At the TASK level, ordered Sc0.2Ga0.8N (I4/m, no. 87) shows a calculated lowest direct band-gap energy E_dir of 3.117 eV.
According to BLYP, L12 Fe3Ge has a near-Fermi-level density of states (DOS, window half-width ≈ 0.2 eV) of 0.848 states/eV per atom, an average Fermi velocity of 2.491 10⁵ m/s, a spin polarisation in the vicinity of the Fermi level of -43.19 % and a max. atomic spin moment m_s of 2.204 μ_B. In experiments on Fe3Ge (Pm-3m), the ordered moment is 2.2 μB (for Fe, magnetization and Mossbauer spectroscopy).
At the r2SCAN level, Al2B3As3Sb2 (Imm2, no. 44) shows a V/N of 19.2 Å3/atom.
At the PBEsol level, In5N3P2 (R-3m) (remark: without LO-TO splitting) shows a highest phonon wavenumber at q = 0 (without LO–TO splitting) of 425 1/cm.
At the PBEsol level, MgTlSb (P4/nmm) (remark: doubtful: the gap is so narrow that the bands may be inverted) shows a CBM effective mass of 0.22 mₑ.
According to HSE06, TaW3CN3 (P3m1) has a V/N of 12.2 Å3/atom.
At the PET-OMAD-S (machine-learned potential) level, t-HfO2 (at p = 7.5 GPa) shows a C44 of 58.62 GPa, a Hill-averaged Poisson ratio of 0.311, a speed of sound (longitudinal, polycrystalline) of 5.823 km s⁻¹, a polycrystalline transverse sound velocity of 3.052 km s⁻¹ and an elastic Debye temperature θ_D of 464.6 K. Experimentally, HfO2 (P21/c) at ambient pressure has a Debye temperature of 484 K (polycrystal, from elastic constants, from sonic-resonance elastic moduli). Experimentally, HfO2 (phase not stated) at ambient pressure has a Poisson's ratio of 0.25 (bulk value).
According to PET-OMAD-S (machine-learned potential), ordered VSi0.25Ge0.75 (R3, no. 146) has a polycrystalline transverse sound velocity of 3.483 km s⁻¹ and an elastic Debye temperature θ_D of 483.6 K.
At the optB88-vdW level, MoCuAl (Imma) shows a calculated band gap of 0.00 eV.
According to PBEsol, CsNa2H3 (Immm, no. 71) has a m_h* (harmonic average over directions) of 1.004 mₑ, a Voigt–Reuss–Hill shear modulus of 11.62 GPa, a Hill Young's modulus E_H of 28.37 GPa, a Hill-averaged Poisson ratio of 0.221 and a speed of sound (longitudinal, polycrystalline) of 3.506 km s⁻¹.
According to PBEsol, Pd2CuGa (P4/mmm, no. 123) has a heat of formation of -0.50 eV atom⁻¹.
According to HSE06, LaPtNiAl (R3m, no. 160) has a calculated band gap of 0.00 eV.
According to SOGGA, ordered Sn0.2Ge0.8 (R3m, no. 160) has a near-Fermi-level density of states (DOS, window half-width ≈ 0.2 eV) of 0.053 states/eV per atom.
At the PBEsol level, ordered MgSe0.2Te0.8 (I-4m2, no. 119) (keeping the Mg5STe4 lattice) shows an ε_s of 7.7.
At the PET-OMat-S (machine-learned potential) level, ZrPd2Au (I4/mmm) shows a minimum optical phonon frequency ω_min at the Γ point (imaginary modes negative) of 114.2 1/cm.
According to PBEsol, Na2HgGeSSe3 (Cm, no. 8) (remark: doubtful) has a m_h* (harmonic average over directions) of 0.937 mₑ.
At the PET-MAD-S 1.6 (machine-learned potential) level, Na2InYIBr5 (P1, no. 1) shows a V/N of 34.6 Å3/atom.
At the MACE-MPA-0 (machine-learned potential) level, CaScZnGa (F-43m, no. 216) shows a heat of formation of -0.38 eV atom⁻¹.
At the HSE06 level, NaIn3P2Te2 (P-4m2, no. 115) (-2% isotropic strain within the (001) plane) shows a V/N of 30.7 Å3/atom.
According to mBEEF, Lu2CN2O2 (P63/mmc, no. 194) (remark: doubtful: it includes the strain energy of another functional's geometry) has a heat of formation of -2.35 eV atom⁻¹.
According to HSE06, NaAlSe2 (C2, no. 5) (+2.4% strain along the [010] axis, no transverse cell relaxation) has a calculated band gap of 3.64 eV.
According to PET-MAD-S 1.6 (machine-learned potential), KBrCl2 (R-3m, no. 166) has a Voigt–Reuss–Hill shear modulus of 3.60 GPa, a Hill Young's modulus E_H of 9.97 GPa, a C11 of 19.43 GPa, a C12 of 14.75 GPa, a C13 of 7.73 GPa and a C33 of 32.86 GPa.
According to r2SCAN, L12 TaRh3 (ε_[001] = -2.4%, uniaxial) has a minimum optical phonon frequency ω_min at the Γ point (imaginary modes negative) of 124.3 1/cm.
According to rev-vdW-DF2, NiBiIn4 (P4/mmm) has a near-Fermi-level density of states (DOS, window half-width ≈ 0.2 eV) of 0.427 states/eV per atom.
At the MACE-MPA-0 (machine-learned potential) level, Mn4CoPd (P4/mmm, no. 123) shows a minimum optical phonon frequency ω_min at the Γ point (imaginary modes negative) of 97.26 1/cm.
According to MS1, ordered Sc0.5In0.5N (Cm, no. 8) has a CBM effective mass of 0.25 mₑ.
At the PBEsol level, CsRbKBi (F-43m, no. 216) shows a Hill-averaged Poisson ratio of 0.246, a speed of sound (longitudinal, polycrystalline) of 2.191 km s⁻¹, a polycrystalline transverse sound velocity of 1.272 km s⁻¹ and an elastic Debye temperature θ_D of 119.9 K.
At the HISS level, NbWSi (Pnma, no. 62) (keeping the HfWSi lattice) shows a near-Fermi-level density of states (DOS, window half-width ≈ 0.4 eV) of 0.476 states/eV per atom.
At the mBEEF level, SrCa4CdSe6 (C2/m) (-2.4% biaxial strain in the (010) plane) shows a V/N of 26.3 Å3/atom.
At the r2SCAN level, NiAs-type MgSe shows an ε_s of 14.8.
According to MACE-MPA-0 (machine-learned potential), Y3Au2CuAl3 (P-62m, no. 189) has a Voigt–Reuss–Hill shear modulus of 36.80 GPa, a Hill Young's modulus E_H of 96.05 GPa, a C11 of 119.9 GPa, a C12 of 53.13 GPa, a C13 of 70.26 GPa and a C33 of 112.0 GPa.
According to AM05, Tl2Ag2SeTe (P-6m2, no. 187) has a minimum optical phonon frequency ω_min at the Γ point (imaginary modes negative) of -31.33 1/cm.